Calculated properties

At the PET-OMat-S (machine-learned potential) level, AlVS$_{4}$ [I$\bar{4}$, #82] shows an atomic volume of 24.8 Å3/atom.

At the PET-OMAD-S (machine-learned potential) level, Pb$_{2}$Cd$_{3}$ZnSe$_{6}$ [P4/mmm, #123] (pressurized to 1.5 GPa) shows an atomic volume of 23.3 Å3/atom.

At the PBEsol level, BaCaCr$_{2}$O$_{6}$ [P4/mmm, #123] (remark: not the ground state) shows an atomic volume of 11.1 Å3/atom.

At the LDA level, RuPBr [P$\bar{6}$m2, #187] (remark: doubtful) shows an atomic volume of 18.0 Å3/atom.

Experimentally, Nb5Si3 (I4/mcm) has a volume of 15.91 Å³/atom (diffraction). According to PBEsol, Mn5Si3-type pentaniobium trisilicide has an atomic volume of 15.9 Å3/atom.

According to PBEsol, ordered ZnSe$_{0.25}$S$_{0.75}$ [P$\bar{4}$3m, #215] (pressurized to 15 GPa) has an atomic volume of 17.3 Å3/atom.

According to r2SCAN, CaTl$_{2}$Sn [P4/mmm, #123] has an atomic volume of 27.7 Å3/atom.

According to PET-OMat-S (machine-learned potential), Sc2InGaS6 [Cm] (+1% biaxial strain in the (001) plane) has an atomic volume of 22.7 Å3/atom.

At the PBE level, BaPb$_{3}$S$_{2}$Se$_{2}$ [R$\bar{3}$m, #166] shows an atomic volume of 30.3 Å3/atom.

According to PBEsol, SiCO$_{4}$ [C222$_{1}$, #20] has an atomic volume of 10.2 Å3/atom.

According to PBEsol, Cs$_{2}$Sn$_{2}$Cl$_{3}$Br$_{3}$ [Pmm2, #25] (-1.2% (001) biaxial strain) has an atomic volume of 35.5 Å3/atom.

According to PBE, ordered GeS$_{0.5}$Se$_{0.5}$ [R$\bar{3}$m, #166] has an atomic volume of 21.4 Å3/atom.

At the r2SCAN level, Ca$_{3}$LaGe$_{8}$ [P$\bar{4}$m2, #115] shows an atomic volume of 23.7 Å3/atom.

At the r2SCAN level, TiWCO [R3m] shows an atomic volume of 10.5 Å3/atom.

According to WC, Cd$_{2}$HgTe$_{3}$ [Imm2, #44] has an atomic volume of 33.8 Å3/atom.

According to PET-MAD-S 1.6 (machine-learned potential), SrNi$_{2}$As$_{2}$ [I4/mmm, #139] (+2% (001) biaxial strain) has an atomic volume of 18.3 Å3/atom.

At the rev-vdW-DF2 level, NbAl [Cmmm, #65] shows an atomic volume of 16.9 Å3/atom.

At the vdW-DF-cx level, ordered Sn$_{0.5}$Ge$_{0.5}$O$_{2}$ [Pmn2$_{1}$, #31] (-1% (010) biaxial strain) shows an atomic volume of 11.1 Å3/atom.

According to MACE-MPA-0 (machine-learned potential), In$_{6}$AlAs$_{7}$ [Cm, #8] (uniaxial strain ∥ [100]: -0.8%) has an atomic volume of 28.6 Å3/atom.

According to PBE+D3(BJ), TlGaSeTe [P$\bar{6}$m2, #187] (+1.5% (0001) biaxial strain) has an atomic volume of 30.7 Å3/atom.

In experiments on unstrained Si3N4 (P63/m), the volume is 10.39 Å³/atom (200 K, diffraction). According to GFN1-xTB (tight binding), beta-silicon nitride (+1% (11$\bar{2}$0) biaxial strain) has an atomic volume of 11.5 Å3/atom.

According to revTPSS, TiWMoAl [F$\bar{4}$3m, #216] has an atomic volume of 15.4 Å3/atom.

According to r2SCAN, ordered Mg$_{0.5}$Zn$_{0.5}$O [P$\bar{6}$m2, #187] has an atomic volume of 11.2 Å3/atom.

According to LDA, InGa3SeS3 [P3m1] (-0.8% biaxial strain in the (0001) plane) has an atomic volume of 22.3 Å3/atom.